Calculated properties

1. LaAuNiZn (R3m): PBEsol Θ$_{D}$ (elastic) 220.1 K
2. ordered Mg$_{0.25}$Zn$_{0.75}$Se (No. 6): r2SCAN+D3(BJ)-ATM hole effective mass m$_{h}$* harmonically averaged over directions 0.403 m₀
3. ordered RbAuSe$_{1.5}$S$_{0.5}$ (No. 38): r2SCAN highest Gamma-point phonon wavenumber of the calculated cell 310.3 1/cm, mixing energy relative to RbAuS$_{2}$ and RbAuSe$_{2}$ in the P4/mbm structure 3.682 meV per atom
4. IrF$_{3}$ (iridium trifluoride) (No. 167): PBEsol Voigt–Reuss–Hill shear modulus 29.13 GPa, E$_{VRH}$ 75.85 GPa, stiffness matrix element C11 95.36 GPa, stiffness matrix element C12 32.83 GPa, stiffness matrix element C13 56.88 GPa, stiffness matrix element C33 97.28 GPa
5. Rh2PtGa (P4/mmm): PET-OMat-S (machine-learned potential) Voigt–Reuss–Hill shear modulus 75.51 GPa, E$_{VRH}$ 201.9 GPa, stiffness matrix element C11 277.9 GPa, stiffness matrix element C12 145.1 GPa, stiffness matrix element C13 189.2 GPa, stiffness matrix element C33 261.9 GPa
6. Mg$_{5}$PbSe$_{6}$ (No. 12): PBEsol polycrystalline transverse sound velocity 2.687 km s⁻¹, Θ$_{D}$ (elastic) 318.3 K
7. zabuyelite (lithium carbonate) (No. 15): HSE06 theoretical energy band gap 7.20 eV [experimental value: optical gap 7.5 eV (roughly, between 7.1 and 7.6 eV by the onset's assumed shape, at 295 K, by reflection electron energy loss spectroscopy)]
8. TaHf$_{2}$N (No. 65): OFR2 heat of formation -0.88 eV/atom
9. Pb$_{3}$FeSeTe$_{3}$ (No. 160): r2SCAN (remark: not the ground state) heat of formation -0.33 eV/atom
10. ScHfZr2N (P4/mmm): MS2 (remark: doubtful: it includes the strain energy of another functional's geometry) heat of formation -0.74 eV/atom
11. Pb$_{3}$O$_{4}$ (lead(II,IV) oxide) (No. 55), [010] axis strained uniaxially by +1.5%: r2SCANh theoretical minimum vertical band gap 2.555 eV
12. ZnN$_{2}$F$_{2}$ (No. 12), pressurized to 2 GPa: r2SCANh theoretical energy band gap 6.80 eV